Computed values

When PdNb₂S₆ (C2/m, #12) (+1% uniaxial strain along [010]) is calculated with rVV10, the cell volume per atom is 20.1 A^3/atom.

When Pb₂ZrSnO₆ (Pm, #6) is calculated with mBJ, the computed lowest direct bandgap is 3.584 eV.

We ran PBE on Sc₄Fe₇P₂ (Pbam, #55) and found that its cell volume per atom is 14.1 A^3/atom.

We ran HLE17 on V₂PSe₂ (R-3m, #166) (on the lattice of Ti2PSe2) and found that its density of states N(E) averaged over approximately EF ± 0.2 eV is 0.798 states/eV per atom, its spin polarization P close to the Fermi level is 82.81 % and its largest single-site spin moment (m_max) is 2.023 Bohr magnetons.

When Zr2PtS6 (P-3m1) is calculated with rev-vdW-DF2, the conduction-band effective mass is 0.57 mₑ.

Experimentally, PBr5 (Pbcm) has a density of 3.5 g/cm³. We ran r²SCAN+D3(BJ) on PBr₅ (phosphorus pentabromide) (P4/nmm, #129) and found that its crystallographic density Dx is 3.741 g/cm^3, its average nearest-neighbor distance ⟨dNN⟩ is 2.259 angstrom, its unit-cell edge length a is 7.844 angstrom, its c is 6.211 angstrom and its Br-site bond distance averaged over the first neighbor shell is 2.275 angstrom.

We ran HSE12s on HfZrVSe₆ (R3, #146) (on the lattice of HfZrVS6) and found that its largest single-site spin moment (m_max) is 1.841 Bohr magnetons.

When orthorhombic perovskite barium titanate (+3.6% shear strain between [001] and [010]) is calculated with PBEsol+D3(BJ)-ATM (remark: doubtful), the hole conductivity effective mass (directional harmonic mean) is 1.175 mₑ, the E(ε) − E(0) is 2.046 meV/atom and the τ_shear is 1.850 GPa.

In the lab, CO2 (Pa-3) at ambient pressure shows a volume of 14.82 Å³/atom (150 K, diffraction). We ran HSE06+D3 on CO2 (Pa-3) (at 1.5 GPa) and found that its cell volume per atom is 13.4 A^3/atom.

When Hf₂NbAl (Cmcm, #63) (-3% uniaxial strain along [001]) is calculated with PBEsol+DMFT, the maximum dynamically screened moment of a d shell in the paramagnetic state is 0.170 Bohr magnetons, the largest instantaneous d-shell moment m_inst is 1.733 Bohr magnetons and the QP mass enhancement is 1.065.

When InGaAsSb (Pmmn, #59) (on the lattice of InAlAsSb) is calculated with HSE06 (remark: doubtful), the density of states N(E) averaged over approximately EF ± 0.2 eV is 0.301 states/eV per atom.

When MnS6F2 (C2/m) (spins alternating (110) planes) is calculated with HSE06, the net spin moment is 0.00 μB/atom.

When CsAgSe (Cmcm, #63) is calculated with PBEsol0, the computed VBM–CBM gap is 3.41 eV.

We ran r2SCAN on Cs₃RhF₆ (C2/m, #12) (-1% uniaxial strain along [010]) and found that its computed VBM–CBM gap is 2.73 eV.

When Ag₄InSn₂Sb (Pmm2, #25) is calculated with r2SCAN, the density of states N(E) averaged over approximately EF ± 0.2 eV is 0.356 states/eV per atom.

We ran HSE06 on AuSn4InSb4 (P2) (-1.5% uniaxial strain along [001], other dimensions held) and found that its computed VBM–CBM gap is 0.00 eV.